Calculated properties

Calculations on N-phase NaNbO₃ with r2SCAN yield an average volume per atom of 12.0 Å3/atom. Measurements on NaNbO3 (R3c) find a volume of 11.93 Å³/atom (84 K, diffraction).
With r2SCAN, we obtain for tetragonal CuAuB₂Se₄ [I4̄] a G of 32 GPa and a Young's modulus of 86 GPa.